Simulation summary

According to SG4, ordered In0.8Al0.2P0.6As0.4 (I-4m2, tetragonal) has a cell volume per atom of 25 Å3/atom.
At the GGA-PBEsol level, Ru3NiAl6 (Amm2) shows a compression modulus of 179 GPa.
According to LDA, In2Ga2Al3N7 (R3m, rhombohedral) has a calculated largest energy gap near the Fermi level of 0.861 eV and a calculated ε(lowest unoccupied) − ε(highest occupied) of 0.861 eV.
According to PET-MAD-S 1.6 (machine-learned potential), Bi3Sb2Te2 (C2/m, monoclinic) (remark: without LO-TO splitting) has a top zone-centre optical mode of 150 cm-1.
At the TM level, a (1 0 0) slab of Li2BaAs2 (I4/mmm, tetragonal) (d_slab = 6.7 Å) shows an electron affinity (EA) of 2.6 eV.
At the PET-OMat-S (machine-learned potential) level, the neutral point defect V_Ag (site 1 of 4) in Ag2Al (Cm, monoclinic) (supercell size: 36 atoms, chemical potential limit: Al-rich) shows a formation energy E_f of 0.6 eV.
At the HSE06 level, a (0 1 0) slab of Sc2Ru3Al (Cmmm, orthorhombic) (d_slab = 6.6 Å) (remark: doubtful) shows a D(E) averaged from about 0.2 eV below to about 0.2 eV above EF of 0.559 states/eV per atom.
According to r²SCAN, a (11-20) slab of Y3PdAg2 (P-3m1, trigonal) (d_slab = 7.5 Å) has a vacuum work function of 3.3 eV.
According to r²SCAN, the neutral point defect Co_W in WCo2Ni (I-4m2, tetragonal) (36-atom simulation cell, with respect to the elemental phases) has a formation energy E_f of -0.1 eV.
According to GGA-PBEsol, a (10-10) film of CoPt (about 9 Å thick) has a lattice constant a of 2.661 Å, a cell length b of 8.540 Å, an avg. NN distance rNN of 2.469 Å and a thickness excluding van der Waals radii of 7.252 Å.
At the MS-B86bl level, the neutral point defect V_Si in Y2SiSe (P4/mmm, tetragonal) (calculated in a cell of 32 atoms) shows a D(E) averaged from about 0.4 eV below to about 0.4 eV above EF of 0.300 states/eV per atom.
At the GGA-PBEsol level, a (11-20) slab of Cr4GeC2As (P-6m2, hexagonal) (d_slab = 4.4 Å) shows a D(E) averaged from about 0.2 eV below to about 0.2 eV above EF of 0.779 states/eV per atom, a spin polarization ratio near the Fermi energy of 21.92 % and a largest local spin magnetic moment μ_spin of 0.965 μB.
According to HSE06, the point defect Ir_Al in cubic double perovskite Sr2AlTaO6 (site fraction 1/4) has a calculated largest energy gap near the Fermi level of 3.948 eV and a calculated ε(lowest unoccupied) − ε(highest occupied) of 3.948 eV.
According to r2SCAN+rVV10, a (1 1 0) slab of Ti3Co5Al2 (P4/mmm, tetragonal) (d_slab = 6.2 Å) (remark: doubtful: it includes the strain energy of another functional's geometry) has a γ_surf of 2.6 J m⁻².
At the HSE06 level, P substituting for S (4-fold site) in NaAsS2 (Cc) (1 in 16) (remark: doubtful) shows a calculated largest energy gap near the Fermi level of 0.904 eV. In experiments on undoped NaAsS2 (P21/c), the band gap is 2.23 eV.
According to GGA-PBEsol, Al3B2P4As (Cm, monoclinic) (remark: without LO-TO splitting) has a top zone-centre optical mode of 700 cm-1.
At the r²SCAN level, a (1 0 0) slab of Cs2CuAuBr6 (I4/mmm, tetragonal) (d_slab = 11.3 Å) shows a VBM depth below vacuum of 5.9 eV.
At the GGA-PBEsol level, Sc6Se5S (C2/m, monoclinic) shows a compression modulus of 89 GPa.
According to HSE06+D3(BJ), the neutral point defect S_i in ordered Hf0.75Zr0.25S1.75Te0.25 (Pm, monoclinic) (24-atom simulation cell, with respect to the elemental phases) (remark: doubtful: it includes the strain energy of another functional's geometry) has a formation energy E_f of 0.5 eV.
According to r²SCAN, the point defect B_S (4-fold site) in Mo3S4 (R-3, rhombohedral) (site fraction 1/16) has a lattice constant a of 9.408 Å, a c lattice constant of 10.74 Å, a mean dopant-site bond length (CN = 4) of 2.172 Å and a relative change in volume per atom of 0.285 %.
At the HSE06 level, Ga substituting for Ge (9-fold site) in ScNi6Ge4 (P-6m2) (1 in 12) (remark: doubtful: it includes the strain energy of another functional's geometry) shows an energy of substitution of 0.1 eV.
According to HSE06, a (0 1 0) slab of Sr2HfTe4 (Pbam, orthorhombic) (d_slab = 13.1 Å) has an avg. NN distance rNN of 2.980 Å, a z_max − z_min of the slab's atomic positions of 12.13 Å and a minimum atomic pair distance r_min of 2.810 Å.
At the r2SCAN+D3(BJ)-ATM+SOC level, PdHg (P2_13, cubic) (remark: doubtful: it includes the strain energy of another functional's geometry) shows a ΔHf of -0.2 eV per atom. Experimentally, PdHg (P4/mmm) has a formation enthalpy of -11.3 kcal/mol.
At the GAM level, the point defect In_Ga in ordered Fe2Ga0.5Al2.5 (P4/mmm, tetragonal) (site fraction 1/4) shows a D(E) averaged from about 0.4 eV below to about 0.4 eV above EF of 1.034 states/eV per atom, a spin polarization ratio near the Fermi energy of -53.51 % and a largest local spin magnetic moment μ_spin of 1.970 μB.
According to r2SCAN+SOC, TiW5PtAl (Pmm2, orthorhombic) has a D(E) averaged from about 0.4 eV below to about 0.4 eV above EF of 0.796 states/eV per atom.
According to r²SCAN, a (11-20) slab of ordered InAs0.4Sb0.6 (R-3m, rhombohedral) (d_slab = 8.2 Å) has a vacuum work function of 4.7 eV.
According to r²SCAN, the neutral point defect V_Se in a sheet of In2S2Se (35-atom simulation cell, with respect to the elemental phases) has a formation energy E_f of 1.9 eV.
According to r²SCAN, a (1 0 0) slab of VPd7 (I4/mmm, tetragonal) (d_slab = 5.8 Å) has a net magnetization of 0.1 μ_B/atom.
According to HSE06, a (100)-oriented slab of CaVO3 (~8 Å thick, outermost O replaced by Se) (remark: doubtful) has a VBM depth below vacuum of 5.7 eV.
According to HSE06+D3(BJ), Se substituting for S (site 2 of 4) in NbW3S4Te4 (Pm) (1 in 8) (remark: doubtful: the cells may differ in a second way, such as a distortion that only some of them made, so their differences needn't come from the stated change) has a D(E) averaged from about 0.4 eV below to about 0.4 eV above EF of 0.236 states/eV per atom.
According to GGA-PBEsol, the neutral point defect V_Mg in ordered Mg0.25Hg0.75S0.75Se0.25 (R3m, rhombohedral) (32-atom simulation cell, with respect to the elemental phases) has a formation energy E_f of 4.9 eV.
At the LDA level, a (0 1 0) slab of Ba2CN2Br2 (C2/m, monoclinic) (d_slab = 6.9 Å) (remark: doubtful: it includes the strain energy of another functional's geometry) shows a γ_surf of 0.5 J m⁻².